Simulation summary

[SevenNet-0 (machine-learned potential)] TlInS2-III in P63/mmc: compression modulus = 42 GPa
[MACE-MPA-0 (machine-learned potential)] RbCaInP2 (rubidium calcium indium phosphide) in P-4m2, no. 115, +2.4% biaxial strain in the (001) plane, other dimensions held: lowest zone-centre optic mode frequency (negative when imaginary) = 37.53 cm-1
[DFT-PBEsol] GaCdInO4 (gallium cadmium indium oxide) in R3m, no. 160 (remark: doubtful): directionally averaged hole effective mass (harmonic mean) = 0.911 m_e
[MACE-MPA-0 (machine-learned potential)] Nb4Al3C6 (niobium aluminum carbide) in P63/mmc, no. 194: isotropic shear modulus μ (Hill approximation) = 128.2 GPa, Young's modulus (Voigt–Reuss–Hill average) = 329.9 GPa, elastic constant C11 = 454.7 GPa, elastic constant C12 = 203.0 GPa, elastic constant C13 = 173.1 GPa, elastic constant C33 = 340.2 GPa
[PET-OMAD-S (machine-learned potential)] Sn3GeSi3 in Cm, no. 8: isotropic shear modulus μ (Hill approximation) = 26.70 GPa, Young's modulus (Voigt–Reuss–Hill average) = 69.54 GPa, Poisson's ratio νH in the Hill approximation = 0.302, empirically estimated Vickers hardness = 4.032 GPa, speed of sound (longitudinal, polycrystalline) = 4.484 km/s, transverse wave speed cT in a polycrystalline solid = 2.388 km/s
[DFT-PBE] Fe-Ni compound Fe5Ni in C2/m, no. 12 (remark: doubtful: it includes the strain energy of another functional's geometry): formation enthalpy = 0.01 eV/atom
[DFT-PBE] AgCu3O2 (silver copper oxide) in R-3m, no. 166: calculated Eg = 0.66 eV
[DFT-PBEsol] Sr2MgReO6 (strontium magnesium rhenium oxide) in Fm-3m, no. 225: density of states N(E) averaged over approximately EF ± 0.2 eV = 0.376 states/eV per atom, spin polarisation in the vicinity of the Fermi level = 69.00 %, largest atomic spin magnetic moment = 0.707 Bohr magnetons
[DFT (LDA)] HfAg3C in Pm-3m: volume = 15.4 Å³ per atom
[PBE+D4] orthorhombic tridymite (silicon dioxide) in C2221, no. 20, +1.5% uniaxial strain along [010] (remark: doubtful): directionally averaged hole effective mass (harmonic mean) = 2.526 m_e
[HSE06@PBE] GeSi5 in Cmc21: calculated minimum direct energy gap = 1.065 eV
[PET-OMAD-S (machine-learned potential)] ordered Sn0.75Si1.25GeC in P3m1, no. 156: lowest zone-centre optic mode frequency (negative when imaginary) = 34.16 cm-1
[DFT (LDA)] Fe (iron) in Fm-3m, no. 225 (remark: doubtful): compression modulus = 346 GPa [lab value: Fe (α, Im-3m): bulk modulus 170 GPa]
[DFT-PBE] ordered LiTa0.5Nb0.5O3 in R3, no. 146, +0.75% biaxial strain in the (11-20) plane: average electron effective mass = 1.12 m_e
[DFT-PBEsol] Cs2PbSnBr6 (cesium lead tin bromide) in Fm-3m, no. 225, +0.8% uniaxial strain along [001] (remark: doubtful: the result may have an error that comes from the set-up or the analysis): average electron effective mass = 0.15 m_e
[DFT-PBEsol] ordered Hf0.25Zr0.25Ti0.5Se2 in Pmm2, no. 25, +2% biaxial strain in the (001) plane, other dimensions held: strain energy = 11.15 meV/atom, half-trace of the in-plane stress tensor (compression negative) = 3.678 GPa
[HSE06@PBE] GeSi2O6 in C2: calculated Eg = 6.68 eV
[DFT-r2SCAN] ordered PbS0.4Se0.6 in C2/m, no. 12: formation enthalpy = -0.68 eV/atom
[PET-OMAD-S (machine-learned potential)] Sr2NbTiO6 (strontium niobium titanium oxide) in P4/mmm, no. 123, +3% biaxial strain in the (001) plane: volume = 13.0 Å³ per atom
[DFT-PBE] wurtzite indium(III) antimonide: lattice parameter a = 4.680 angstrom, lattice constant c = 7.700 angstrom, D_calc = 5.380 g/cc, ⟨dNN⟩ = 2.870 angstrom [lab value: InSb (P63mc): a = 4.571, c = 7.522 Å (nanostructure, X-ray diffraction); InSb (zincblende, F-43m): density 5.7751 g/cm³ (300 K)]
[r2SCANh] rhombohedral BFO, +2% uniaxial strain along [0001]: total magnetic moment per atom = 0.00 Bohr magnetons per atom [lab value: BiFeO3 (perovskite): saturation moment per atom 0.01 μB (in a saturating field, 5 K, weak ferromagnetism of canted antiferromagnet, epitaxial film, SQUID magnetometry)]
[PET-OMAD-S (machine-learned potential)] cubic sodium tetraselenophosphate: compression modulus = 23 GPa
[DFT-PBEsol] NiCuSe2S2 in P2/m, no. 10: volume = 16.7 Å³ per atom
[DFT-r2SCAN] antiperovskite La3AlN (remark: doubtful: it includes the strain energy of another functional's geometry): formation enthalpy = -0.91 eV/atom
[GW (G₀W₀@PBE)] h-boron nitride in P63/mmc, no. 194, +1% uniaxial strain along [1-100]: calculated minimum direct energy gap = 5.061 eV [lab value: BN (hexagonal (h-BN), P63/mmc): smallest direct gap 6.4 eV (film, 300 K, photocurrent spectroscopy)]
[DFT-PBE] In2Ga4As5Sb in P3m1, no. 156, +1% uniaxial strain along [11-20]: strain energy = 0.684 meV/atom, stress along the uniaxial loading direction (positive for tension) = 0.789 GPa
[GW (G₀W₀@PBEsol)] Mo2SeTe3 in P3m1, +2.4% biaxial strain in the (0001) plane, other dimensions held: calculated Eg = 0.70 eV
[DFT (LDA)] NbPBr in P-6m2, no. 187: volume = 19.1 Å³ per atom
[GFN1-xTB (tight binding)] Ga4AlP5 in I-4m2: volume = 22.3 Å³ per atom
[DFT-PBE] Fe-Co-Pt compound Fe7Co4Pt3 in P4/mmm, no. 123: D_calc = 11.39 g/cc, ⟨dNN⟩ = 2.536 angstrom, lattice parameter a = 2.783 angstrom, lattice constant c = 22.80 angstrom, ⟨d⟩ from the Pt site to its 12 NNs = 2.724 angstrom
[DFT-r2SCAN] ordered Sn0.3125Ge0.6875 in Pm, no. 6: volume = 26.6 Å³ per atom
[DFT-PBEsol] ordered GaP0.5As0.25Sb0.25 in Cm, no. 8: volume = 22.7 Å³ per atom